Computed values

According to PET-MAD-S 1.6 (machine-learned potential), tetragonal GaN3Sc2 (#139) has an isotropic shear modulus μ (Hill approximation) of 146.1 GPa, an E_Hill of 352.3 GPa, an elastic tensor component C11 of 406.8 GPa, an elastic tensor component C12 of 45.80 GPa, an elastic tensor component C13 of 133.5 GPa and an elastic tensor component C33 of 358.3 GPa.
According to PET-OMat-S (machine-learned potential), orthorhombic Co3Fe3Ni2 (#47) has an isotropic shear modulus μ (Hill approximation) of 65.37 GPa, an E_Hill of 173.1 GPa, a VRH Poisson's ratio of 0.324, a polycrystalline P-wave velocity of 5.408 km/s, a polycrystalline transverse sound velocity of 2.761 km/s and a Debye characteristic temperature from elastic data of 411.9 K.
At the PET-OMat-S (machine-learned potential) level, hexagonal HfN2V (#187) shows an isotropic shear modulus μ (Hill approximation) of 123.5 GPa, an E_Hill of 321.8 GPa, an elastic tensor component C11 of 462.6 GPa, an elastic tensor component C12 of 144.7 GPa, an elastic tensor component C13 of 174.6 GPa and an elastic tensor component C33 of 539.2 GPa.
At the vdW-DF-C09 level, hexagonal CdH2O2 shows an isotropic shear modulus μ (Hill approximation) of 27.81 GPa, an E_Hill of 72.56 GPa, an elastic tensor component C11 of 126.7 GPa, an elastic tensor component C12 of 67.26 GPa and an elastic tensor component C13 of 34.02 GPa.
At the PBE+D3(BJ) level, monoclinic PtSSe (#11) shows an isotropic shear modulus μ (Hill approximation) of 44.48 GPa, an E_Hill of 108.2 GPa and a VRH Poisson's ratio of 0.217.
According to PET-OMat-S (machine-learned potential), Hf2Zr2CN3 (R-3m) has an isotropic shear modulus μ (Hill approximation) of 144.8 GPa, an E_Hill of 359.6 GPa, an elastic tensor component C11 of 422.8 GPa, an elastic tensor component C12 of 131.3 GPa, an elastic tensor component C13 of 147.0 GPa and an elastic tensor component C33 of 391.1 GPa.
According to PET-OMAD-S (machine-learned potential), CdCu3S2Se2 (P3m1) has an isotropic shear modulus μ (Hill approximation) of 11.50 GPa, an E_Hill of 32.77 GPa, an elastic tensor component C11 of 86.21 GPa, an elastic tensor component C12 of 63.29 GPa, an elastic tensor component C13 of 60.31 GPa and an elastic tensor component C33 of 115.3 GPa.
According to CHGNet 0.3.0+D3(BJ) (machine-learned potential), hexagonal ZnTe (zinc telluride) (#180) has an isotropic shear modulus μ (Hill approximation) of 7.29 GPa, an E_Hill of 21.02 GPa, a VRH Poisson's ratio of 0.442, a polycrystalline P-wave velocity of 3.333 km/s, a polycrystalline transverse sound velocity of 1.077 km/s and a Debye characteristic temperature from elastic data of 124.0 K. In the lab, ZnTe (F-43m) shows a shear modulus of 23.5 GPa, a Young's modulus of 61.3 GPa (bulk sample, nanoindentation), a Poisson's ratio of 0.31, a longitudinal speed of sound of 3.8 km/s (298 K) and a Debye temperature of 225 K (from low-temperature elastic constants, on a single crystal).
At the MACE-MPA-0 (machine-learned potential) level, NbRh (P4/mmm) shows an isotropic shear modulus μ (Hill approximation) of 73.96 GPa, an E_Hill of 198.9 GPa, an elastic tensor component C11 of 343.9 GPa, an elastic tensor component C12 of 133.0 GPa, an elastic tensor component C13 of 148.4 GPa and an elastic tensor component C33 of 371.4 GPa.
According to PET-OMat-S (machine-learned potential), monoclinic C4Hf3NZr2 (#8) has an isotropic shear modulus μ (Hill approximation) of 170.3 GPa, an E_Hill of 410.6 GPa, a VRH Poisson's ratio of 0.206, a polycrystalline P-wave velocity of 6.681 km/s, a polycrystalline transverse sound velocity of 4.067 km/s and a Debye characteristic temperature from elastic data of 575.1 K.
According to PET-OMAD-S (machine-learned potential), rhombohedral cesium germanium bromide (#160) has an isotropic shear modulus μ (Hill approximation) of 9.30 GPa, an E_Hill of 22.70 GPa, an elastic tensor component C11 of 27.65 GPa, an elastic tensor component C12 of 7.53 GPa, an elastic tensor component C13 of 8.21 GPa and an elastic tensor component C33 of 19.74 GPa.
According to MACE-MPA-0 (machine-learned potential), orthorhombic HfNb3O8 (#47) has an isotropic shear modulus μ (Hill approximation) of 71.64 GPa, an E_Hill of 193.7 GPa, a VRH Poisson's ratio of 0.352, a polycrystalline P-wave velocity of 6.933 km/s, a polycrystalline transverse sound velocity of 3.316 km/s and a Debye characteristic temperature from elastic data of 479.3 K.